According to HSEsol, ordered AgGa<sub>0.5</sub>Al<sub>0.5</sub>Se<sub>2</sub> (space group I-4) has a volume of 24 Å³/atom.

According to r²SCAN, BiNiO<sub>4</sub> (space group I4<sub>1</sub>md) has a volume of 12 Å³/atom.

According to r²SCAN+U, CrHoO<sub>4</sub> (space group I4<sub>1</sub>/amd) has a volume of 13 Å³/atom. As measured, CrHoO4 (I41/amd) has a volume of 13.21 Å³/atom (diffraction).

According to r²SCAN+rVV10, Br<sub>6</sub>Pb<sub>4</sub>S (space group Cm) has a volume of 31 Å³/atom.

According to r²SCAN+rVV10, Al<sub>3</sub>C<sub>3</sub>Y (space group P6<sub>3</sub>/mmc) has a volume of 12 Å³/atom.

According to r²SCAN+rVV10, Ba<sub>6</sub>Mg<sub>23</sub> (space group Fm-3m) has a volume of 30 Å³/atom.

At the r²SCAN level, Ag<sub>2</sub>O<sub>7</sub>S<sub>2</sub> (space group P-1) shows a volume of 13 Å³/atom.

According to r²SCAN, Al<sub>2</sub>Hf<sub>3</sub> (space group P4/mbm) has a volume of 20 Å³/atom.

According to r²SCAN, MgSO4 (space group Cmcm) (no spin) has a volume of 11 Å³/atom. Experimentally, MgSO4 (Cmcm) has a volume of 11.03 Å³/atom (300 K, diffraction).

At the r²SCAN level, CaCo3Si2 (space group Imma) shows a volume of 14 Å³/atom.

According to HSE06, Ca<sub>2</sub>MgO<sub>7</sub>Si<sub>2</sub> (space group P-42<sub>1</sub>m) has a volume of 13 Å³/atom. When it is measured, the volume is 12.82 Å³/atom (348 K, diffraction).

According to r²SCAN, Al<sub>5</sub>As<sub>3</sub>Se<sub>3</sub> (space group Cm) has a volume of 24 Å³/atom.

According to r²SCAN+rVV10, HoITe (space group Pmmn) has a volume of 38 Å³/atom.

At the B3LYP level, ordered Mg<sub>0.0625</sub>Cd<sub>0.9375</sub>Se (space group Im-3m) shows a volume of 24 Å³/atom.

According to r²SCAN+rVV10, InZr<sub>8</sub> (space group Cmcm) has a volume of 23 Å³/atom.

According to r²SCAN, Bi<sub>7</sub>O<sub>24</sub>PrSn<sub>6</sub> (space group P1) has a volume of 14 Å³/atom.

According to r²SCANh, CdCu<sub>2</sub>O<sub>4</sub> (space group I4<sub>1</sub>/a) has a volume of 11 Å³/atom.

According to r²SCAN+rVV10, ordered BaZr<sub>0.75</sub>Ti<sub>0.25</sub>O<sub>3</sub> (space group Im-3m) has a volume of 14 Å³/atom.

According to r²SCAN+rVV10, Ba2Cu2Cd2S5 (space group C2/m) has a volume of 23 Å³/atom.

According to r²SCAN+rVV10, Be<sub>2</sub>Se<sub>3</sub>Zn (space group Fdd2) has a volume of 19 Å³/atom.

According to r²SCAN+rVV10, BiInO<sub>4</sub> (space group Cmmm) has a volume of 13 Å³/atom.

According to r²SCAN, Ca<sub>2</sub>Rh<sub>3</sub>Si (space group R-3m) has a volume of 17 Å³/atom.

At the r²SCAN level, CeMg<sub>2</sub>Rh<sub>3</sub> (space group P-3m1) shows a volume of 17 Å³/atom.

According to r²SCAN, thortveitite-type As<sub>2</sub>Ni<sub>2</sub>O<sub>7</sub> has a volume of 12 Å³/atom. Measurements on As2Ni2O7 (P1) find a volume of 11.44 Å³/atom (295 K, diffraction).